DFT results

SrPd2Au10 in Fmmm by r2SCAN → V/N 18.9 Å^3/atom
LiMoF4 in P21/c by r2SCAN+U → V/N 12.0 Å^3/atom
RbNiRuBr6 in P312 by r2SCAN+U+rVV10 → V/N 31.3 Å^3/atom
Ta4Nb2Zn3C3 in C2/c by r2SCAN → V/N 14.3 Å^3/atom
YPdSi2 in Pnma by r2SCAN → V/N 17.7 Å^3/atom
Zr3MnB7 in Cmcm by r2SCAN → V/N 10.1 Å^3/atom
SrPd4Zn6 in P-6m2 by r2SCAN → V/N 17.0 Å^3/atom
Na6VBr8 in Fm-3m by r2SCAN+U+rVV10 → V/N 26.6 Å^3/atom
C3H14AgClN6OS3 in P-1 by r2SCAN+rVV10 → V/N 10.8 Å^3/atom [lab value: volume = 11.14 Å³/atom (100 K, diffraction)]
Mg2NiWO6 in P21/c by r2SCAN+U → V/N 10.1 Å^3/atom
Na2PaTe3 in C2/m by r2SCAN+rVV10 → V/N 32.2 Å^3/atom
Co(O2)F4 in P-1 by r2SCAN+U+rVV10 → V/N 12.3 Å^3/atom
MnSc2TiO6 in P21/c by r2SCAN+U → V/N 10.8 Å^3/atom
YIrGaAl4 in P4/mmm by r2SCAN → V/N 18.0 Å^3/atom
Th2Au3Ga in Pmm2 by r2SCAN → V/N 22.7 Å^3/atom
BaPt2InGa in P4/nmm by r2SCAN → V/N 22.5 Å^3/atom
La2Rh3AgAs4 in P-4m2 by r2SCAN → V/N 19.3 Å^3/atom
Mg13Pt2 in P-1 by r2SCAN → V/N 21.1 Å^3/atom
LiTlOsBr6 in P-31c by r2SCAN+rVV10 → V/N 29.9 Å^3/atom
Np2ONS in P3m1 by r2SCAN → V/N 17.5 Å^3/atom
LuZrF7 in P21 by r2SCAN → V/N 15.0 Å^3/atom
Ti5Ga2As in Amm2 by r2SCAN → V/N 16.1 Å^3/atom
NaTlUBr6 in P-31c by r2SCAN+U → V/N 37.7 Å^3/atom
CsCaAsS4 in P21/m by r2SCAN+rVV10 → V/N 27.9 Å^3/atom